First-principles data

| Compound | Symmetry | Case | Method | Remark | Mean atomic volume [Å3/atom] | measured |
|---|---|---|---|---|---|---|
| SiS2 | Pa-3, No. 205 | - | PET-OMAD-S (machine-learned potential) | - | 15 | SiS2 (I-42d): volume 21.34 Å³/atom (diffraction) |
| In3GaSe3S | P3m1, No. 156 | external pressure of 1 GPa | DFT-LDA | - | 26 | - |
| Sb3Ga2P3As2 | R3m, No. 160 | - | PET-OMat-S (machine-learned potential) | - | 29 | - |
| In2GaPAs2 | Immm | at 1 GPa | DFT-LDA | - | 20 | - |
| Ni2Zn2SbAs | P4mm, No. 99 | - | DFT (PBEsol) | - | 15 | - |
| WMo3S4Se4 | P3m1, No. 156 | (0001) in-plane biaxial strain of +2% | r2SCAN+D3(BJ) | - | 20 | - |
| WRu3 | Pm-3m, No. 221 | - | BLYP | - | 15 | - |
| Pb3Zr2Te7 | I4/mmm, No. 139 | - | DFT (PBE) | - | 35 | - |
| LiAuTe | P6_3/mmc, No. 194 | - | BLYP | doubtful: it relaxed to a cell whose proportions differ from the given one's by over 8% | 27 | - |
| LuTaS4 | P-4m2 | - | DFT (PBEsol) | - | 20 | - |
| TaNb2FeC2 | P6_3/mmc, No. 194 | - | DFT (PBE) | - | 13 | - |
| W3MoSSe7 | P3m1 | +2% biaxial strain in the (0001) plane | GFN1-xTB (tight binding) | - | 19 | - |
| In2GaAlP4 | Pm, No. 6 | - | optB88-vdW | - | 24 | - |
| cubic SrTiO3 | - | (001) in-plane biaxial strain of +4.5% | r2SCAN+rVV10 | - | 13 | unstrained SrTiO3 (Pm-3m): volume 11.85 Å³/atom (diffraction) |
| CsCl-type CsI | Pm-3m, No. 221 | - | PET-OMat-S (machine-learned potential) | - | 51 | volume 47.62 Å³/atom (diffraction) |
| ReMoO6 | P42_12, No. 90 | (100) in-plane biaxial strain of -2% | DFT (PBEsol) | - | 13 | - |
| BaCaHf2O6 | I-42m, No. 121 | - | r2SCAN+D3(BJ)-ATM | - | 14 | - |
| HfZr3Ti2N6 | P-3m1, No. 164 | +3% [11-20] uniaxial strain | DFT (PBEsol) | - | 11 | - |
| RuCu2Al3 | Fmm2, No. 42 | - | r2SCAN meta-GGA | - | 14 | - |
| TiMoAl2 | Amm2, No. 38 | - | SevenNet-l3i5 (machine-learned potential) | - | 16 | - |
| Zn4TeO7 | F-43m | - | PET-MAD-S 1.6 (machine-learned potential) | - | 13 | - |
| W2SSe3 | P3m1, No. 156 | - | optB88-vdW | - | 21 | - |
| TiTa | Cmmm | +2.4% uniaxial strain along [100] | CHGNet 0.3.0 (machine-learned potential) | - | 18 | - |
| Cs2CuInI6 | Fm-3m, No. 225 | - | PET-MAD-S 1.6 (machine-learned potential) | - | 39 | - |